[DFT-r2SCAN] HgGa4P4Te in R3m, No. 160, -3.6% (0001) biaxial strain: calculated energy gap = 0.00 eV
[DFT-PBEsol] RbBiCl3F in Cm: E_f = -1.67 eV atom⁻¹
[DFT-r2SCAN] ordered Mg0.25Cd0.5Hg0.25S0.5Se0.5 in Pm, No. 6: electron band mass = 0.13 m_e
[PET-MAD-S 1.6 (machine-learned potential)] CuAt in F-43m, No. 216: average volume per atom = 29.8 Å^3/atom
[DFT (LDA)] rhombohedral Sb in R-3m: average volume per atom = 29.8 Å^3/atom; vs expt.: volume 30.14 Å³/atom (diffraction)
[DFT-r2SCAN] intermetallic HfAl2 in P6/mmm, No. 191: Debye temperature from elastic constants = 399.4 K
[DFT-HSE06] Ti2PdTe3Se3 in R3, No. 146: calculated minimum direct band gap = 0.846 eV
[rMS-RPBEl] chalcopyrite magnesium silicon arsenide: average volume per atom = 24.0 Å^3/atom
[DFT-HSE06] intermetallic Pd5Cu in P4/mmm, No. 123: average DOS within approximately ±0.2 eV of the Fermi level = 0.942 states/eV per atom
[MACE-MPA-0 (machine-learned potential)] Zr2Nb2CN3 in Cmmm, No. 65: E_f = -1.20 eV atom⁻¹
[DD-RSH-CAM] Sn2PtSe6 in P-31m, +1.5% biaxial strain in the (0001) plane, other dimensions held: calculated energy gap = 1.49 eV
[r²SCAN+D3(BJ)] Ti2ZrS3Se3 in P3m1, No. 156, pressurized to 2 GPa: average volume per atom = 20.6 Å^3/atom
[PET-OMAD-S (machine-learned potential)] ZnGe (zinc germanide) in Cmc21, No. 36: E_f = 0.21 eV atom⁻¹
[PET-OMAD-S (machine-learned potential)] Pb6SSe3Te2 in C2/m, No. 12: bulk modulus B0 = 46 GPa
[DFT-PBEsol] NaGaS2 (sodium gallium sulfide) in P-3m1, No. 164 (remark: without LO-TO splitting): top zone-centre optical mode = 317 cm⁻¹
[DFT-HSE06] intermetallic LuPd in Cmcm, No. 63: average DOS within approximately ±0.2 eV of the Fermi level = 0.481 states/eV per atom, mean carrier speed at the Fermi energy = 6.266 10⁵ m/s
[DFT (LDA)] intermetallic Mg2CdSc6Zn3 in Cmmm, No. 65: calculated energy gap = 0.00 eV
[PBEsol+DMFT] MgTi2O4 (magnesium titanium oxide) in Fd-3m, No. 227: long-time d-shell moment in the paramagnet (maximum over sites) = 0.396 μB, largest instantaneous d-electron local moment = 1.347 μB, quasiparticle mass renormalisation = 1.731
[DFT-r2SCAN] ordered Zn1.5Hg0.5WO4 in P1, No. 1, +2.4% axial strain along [001] at fixed cross-section: lowest q = 0 optical phonon frequency ν_opt (minus sign if imaginary) = 29.50 cm⁻¹, orientationally averaged electronic relative permittivity εr,∞ = 5.983, long-wavelength refractive index n∞ averaged over polarisation directions = 2.446
[HISS] BeHg6Te7 in R3m: average volume per atom = 32.8 Å^3/atom
[DFT-r2SCAN] SrLaIr4 in F-43m: average DOS within approximately ±0.2 eV of the Fermi level = 0.954 states/eV per atom, Hill shear modulus = 53.36 GPa, VRH Young's modulus = 145.3 GPa, elastic constant C11 = 236.6 GPa, elastic constant C12 = 143.3 GPa, elastic constant C44 = 58.40 GPa
[rVV10] HfSn3SSe7 in P3m1, No. 156: elastic constant C13 = 16.64 GPa, elastic constant C33 = 34.90 GPa, elastic constant C44 = 8.89 GPa, Hill-averaged Poisson ratio = 0.274
[DFT (LDA)] ordered CdSe0.25Te0.75 in Cmmm, No. 65 (remark: without LO-TO splitting): top zone-centre optical mode = 140 cm⁻¹
[DFT-r2SCAN] intermetallic Y2NiAg in Amm2, No. 38 (remark: without LO-TO splitting): top zone-centre optical mode = 184 cm⁻¹
[DFT-r2SCAN] fergusonite lanthanum niobate in C2/c, No. 15, -1% (010) biaxial strain: lowest q = 0 optical phonon frequency ν_opt (minus sign if imaginary) = 86.39 cm⁻¹, orientationally averaged electronic relative permittivity εr,∞ = 4.433, long-wavelength refractive index n∞ averaged over polarisation directions = 2.105; vs expt.: unstrained LaNbO4 (fergusonite, C2/c): refractive index 2.094 (single crystal, middle principal value)
[SevenNet-l3i5 (machine-learned potential)] RuPtAgAl in F-43m (remark: without LO-TO splitting): top zone-centre optical mode = 239 cm⁻¹
[DFT-HSE06] CaMn2As2 (calcium manganese arsenide) in P-3m1, No. 164, +3% (0001) biaxial strain (remark: not the ground state): lowest q = 0 optical phonon frequency ν_opt (minus sign if imaginary) = 90.63 cm⁻¹
[DFT-r2SCAN] PbGeSi3 in R3m, No. 160, fixed SnGeSi3 cell (remark: without LO-TO splitting): top zone-centre optical mode = 488 cm⁻¹
[DFT-r2SCAN] B2 RhZr (remark: without LO-TO splitting): top zone-centre optical mode = 158 cm⁻¹
[DFT-r2SCAN] AuCu in Pmmn: average volume per atom = 14.7 Å^3/atom; vs expt.: AuCu (P4/mmm): volume 14.39 Å³/atom (diffraction)
[DFT-PBEsol] double perovskite Cs2KAgF6 (remark: doubtful: a missing or small moment may come from starting with too little spin, or none): lowest q = 0 optical phonon frequency ν_opt (minus sign if imaginary) = 26.52 cm⁻¹
[DFT-r2SCAN] CsHTe3 in P21, No. 4 (remark: doubtful): orientationally averaged effective hole mass (harmonic average) = 1.016 m_e